compound; space group; case; method; result; experiment
zinc-blende AlAs; -; pressurized to 0.5 GPa; PET-OMat-S (machine-learned potential); volume 23.4 Å³/atom; AlAs (F-43m) at ambient pressure: volume 22.67 Å³/atom (diffraction)
Au1 Sn1 Y1; P6_3mc; -; PBEsol; "density 9.822 g/cm³; mean distance to the nearest neighbour 2.842 Å; lattice constant a 4.641 Å; lattice constant c 7.334 Å; mean distance from the Sn site to its 3 nearest neighbours 2.778 Å"; a = 4.636, c = 7.373 Å (diffraction)
sphalerite (ZnS); -; -; GW (G0W0 from PBEsol); calculated band gap 3.35 eV; band gap 3.6 eV (sphalerite, at Γ)
wurtzite InP; P6_3mc; -; PBEsol; "elastic constant C13 36.57 GPa; elastic constant C33 130.0 GPa; elastic constant C44 26.52 GPa; Poisson's ratio (Hill average) 0.293; Vickers hardness (empirical estimate) 4.823 GPa; longitudinal speed of sound in a polycrystal 4.785 km/s"; "InP (F-43m): Poisson's ratio 0.36, microindentation hardness 4.1 GPa; InP (zincblende, F-43m): longitudinal speed of sound 5.13 km/s (300 K)"